DFT results

NbSnS2Se2 in P-6m2, at 1 GPa
functional: r2SCAN+D3(BJ)
a: 3.511 angstrom
c: 12.12 angstrom
D_calc: 5.566 g/cm^3
⟨d_NN⟩: 2.600 angstrom
shortest Se–neighbor distance in the first coordination shell: 2.683 angstrom
longest Se–X distance (X = first-shell neighbor): 2.683 angstrom

AlSb (aluminum antimonide) in P4_2/mnm, -1.5% strain along [110], no Poisson relaxation
functional: HSE06
calculated E_g^dir: 1.411 eV
strain energy per atom: 1.715 meV per atom
applied uniaxial stress (σ > 0 for tension): -1.151 GPa
measured: unstrained AlSb (F-43m): smallest direct gap = 2.3 eV

Fe3GaN in Pm-3m
functional: PBEsol
polycrystalline Poisson's ratio ν (Hill average): 0.268
longitudinal sound speed in the polycrystalline material: 7.590 km/s
shear sound speed (polycrystalline): 4.270 km/s
elastic Debye temperature θ_D: 656.9 K

TiAu4 in I4/m, (110) plane strained biaxially by +2.4%, remaining dimensions unchanged
functional: EAM (force field)
lowest zone-center optical phonon frequency (negative if imaginary): 60.88 cm-1

YLuAl2 in P4/mmm
functional: r2SCAN
D_calc: 5.901 g/cm^3
⟨d_NN⟩: 3.074 angstrom
average bond length from Y to its 8 closest atoms: 3.074 angstrom
average bond length from Lu to its 8 closest atoms: 3.074 angstrom

ordered Rb0.75K0.25I2 in Cm
functional: PET-OMAD-S (machine-learned potential)
Voigt–Reuss–Hill shear modulus: 2.41 GPa
VRH Young's modulus: 6.57 GPa
polycrystalline Poisson's ratio ν (Hill average): 0.364
longitudinal sound speed in the polycrystalline material: 1.731 km/s
shear sound speed (polycrystalline): 0.800 km/s
elastic Debye temperature θ_D: 73.74 K

SrMgTaPt2 in I-4m2
functional: PBEsol
remark: without LO-TO splitting
highest Γ-point phonon frequency: 306 cm-1

SnPtS2Te2 in P2/m, -3.6% uniaxial strain along [100]
functional: optB88-vdW
volume per atom: 26.0 A^3/atom

LuYPd4Al2 in P-6m2
functional: rSCAN
DOS near E_F (about ±0.2 eV): 0.556 states/eV per atom

cubic BaFeO3 in Pm-3m, (111) biaxial strain, ε = +2.4%
functional: HISS
remark: without LO-TO splitting
highest Γ-point phonon frequency: 446 cm-1

cubic calcium hexafluorozirconate
functional: r2SCAN
remark: without LO-TO splitting
highest Γ-point phonon frequency: 629 cm-1
measured: highest zone-centre phonon = 637 cm⁻¹ (powder, 295 K, micro-Raman)

NaTbO2 in I41/amd, -1% biaxial strain in the (001) plane
functional: PBEsol+SOC
total magnetic moment per atom: 1.48 μB/atom